DFT results

compound, space group, case, measured, method, result
InTaO4, No. 65, biaxially strained by +3% in the (001) plane, unstrained InTaO4 (P2/c): volume = 11.98 Å³/atom (diffraction), PBEsol, atomic volume 13 Å³/atom
Hf2GaN, No. 160, -, -, OFR2, enthalpy of formation -1.2 eV per atom
Sn6STe5, No. 164, under 2 GPa pressure, -, HSE06, atomic volume 29 Å³/atom
Cs2PdO2, No. 36, -, -, HLE17, CBM effective mass 2.07 m_0